DFT results

Q: What does PET-OMat-S+D3(BJ) (machine-learned potential) give for AlTaO4 (R-3m, rhombohedral) (remark: without LO-TO splitting)?
A: The highest Γ-point phonon frequency is 693 cm^-1.

Q: What does LDA give for Al2SeS (P-6m2)?
A: The single-crystal elastic constant C13 is 10.36 GPa, the single-crystal elastic constant C33 is 36.82 GPa, the single-crystal elastic constant C44 is 8.07 GPa and the isotropic Poisson ratio (VRH) is 0.256.

Task: estimate the mBJ result for ordered YGa0.5Al0.5O3 (P-6m2, hexagonal).
Answer: m_e* 0.59 m_0

Q: What does PET-OMat-S (machine-learned potential) give for KLaZr2Se6 (P4/mmm, tetragonal)?
A: The wavenumber of the lowest-lying optical phonon at the Brillouin zone centre (negative if imaginary) is -77.37 cm^-1.

Q: What does LDA give for PdPtCo2O4 (C2/m)?
A: The density of states within about 0.2 eV of the Fermi energy is 0.164 states/eV per atom.

Task: estimate the GGA-PBE result for LaAlGe (I41md, tetragonal) (uniaxial [110] strain of -0.75%).
Answer: average strain perpendicular to the loading direction 0.109 %

Task: estimate the GGA-PBEsol result for NiAs-type MoN (P63/mmc, hexagonal) (+0.5% biaxial strain parallel to (0001)).
Answer: out-of-plane strain normal to (0001) -0.310 %

Task: estimate the WC result for rock-salt AgF (+1.5% biaxial strain parallel to (001)).
Answer: calculated E_g 0.00 eV
In experiments on unstrained AgF (Fm-3m), the band gap is 2.8 eV.

Q: What does r²SCAN give for ScAlN2 (I41/amd) (remark: doubtful: it includes the strain energy of another functional's geometry)?
A: The ΔE relative to R-3m is 46.72 meV/atom.

Task: estimate the GGA-PBE result for In4S5Se (C2) (+2.4% biaxial strain in the (010) plane).
Answer: average volume per atom 24.0 Å^3/atom

Task: estimate the GGA-PBEsol result for LiOH (R3m, rhombohedral) (uniaxial [0001] strain of -3%).
Answer: average volume per atom 7.3 Å^3/atom
When unstrained LiOH (P4/nmm) is measured, the volume is 9.08 Å³/atom (diffraction).

Q: What does PET-OMat-S (machine-learned potential) give for ZnNiCo4S8 (F-43m, cubic)?
A: The isotropic shear modulus μ (Hill approximation) is 37.24 GPa, the E_Hill is 100.2 GPa, the single-crystal elastic constant C11 is 158.4 GPa, the single-crystal elastic constant C12 is 82.52 GPa and the single-crystal elastic constant C44 is 36.79 GPa.

Task: estimate the CHGNet 0.3.0 (machine-learned potential) result for FeCuHgAl (P4mm, tetragonal) (at 8 GPa).
Answer: average volume per atom 13.9 Å^3/atom

Q: What does rev-vdW-DF2 give for NiAs-type FeTe?
A: The calculated E_g is 0.00 eV.

Q: What does PBE+D3 give for ordered InTe0.25Se0.5S0.25 (P3m1, trigonal) (remark: doubtful: the gap is so narrow that the bands may be inverted)?
A: The hole effective mass (harmonic mean over directions) is 0.168 m_0.

Task: estimate the GGA-PBEsol result for ordered HfSn0.5Ge0.5O4 (Immm, orthorhombic) (+1% biaxial strain parallel to (100)).
Answer: average volume per atom 11.8 Å^3/atom

Task: estimate the WC result for CoWP (Pnma, orthorhombic) (shear strain of +1.2% between the [010] and [001] directions).
Answer: density of states within about 0.4 eV of the Fermi energy 0.626 states/eV per atom, strain energy 0.665 meV/atom and shear stress τ 1.461 GPa

Q: What does PBE+D3(BJ) give for LiAgCS3 (Cc, monoclinic)?
A: The hole effective mass (harmonic mean over directions) is 1.021 m_0.

Task: estimate the GGA-PBE result for ZrZn3 (I4/mmm, tetragonal).
Answer: density of states within about 0.2 eV of the Fermi energy 0.361 states/eV per atom

Q: What does GGA-PBE give for α-Ga2O3 (-1% biaxial strain parallel to (0001))?
A: The lattice parameter along the a axis is 5.015 Å, the lattice parameter c is 13.74 Å, the mass density is 6.240 g/cm^3, the mean nearest-neighbour distance is 1.944 Å, the shortest O–X distance (X in the first shell) is 1.944 Å and the maximum distance from O to its first-shell neighbors is 2.099 Å.
Measurements on unstrained Ga2O3 (α (corundum type), R-3c) find a = 4.979, c = 13.429 Å (297 K, X-ray diffraction). Measurements on unstrained Ga2O3 (α, R-3c) find a density of 6.44 g/cm³ (X-ray density).

Task: estimate the GGA-PBE result for a freestanding sheet of Bi2GaSbTe6.
Answer: hole effective mass (harmonic mean over directions) 0.468 m_0

Q: What does GGA-PBE give for Ga5AlBi6 (Cm, monoclinic)?
A: The mass density is 6.734 g/cm^3, the mean nearest-neighbour distance is 2.786 Å, the lattice parameter along the a axis is 16.88 Å, the b-axis length is 4.561 Å, the lattice parameter c is 10.85 Å and the lattice parameter β (conventional cell) is 105.8 deg.

Task: estimate the MACE-MPA-0 (machine-learned potential) result for CdGeAs4P2 (P-6m2, hexagonal).
Answer: heat of formation 0.17 eV/atom

Task: estimate the SevenNet-0 (machine-learned potential) result for ordered Cd2Ge0.5Si0.5O4 (I-4, tetragonal).
Answer: wavenumber of the lowest-lying optical phonon at the Brillouin zone centre (negative if imaginary) 54.48 cm^-1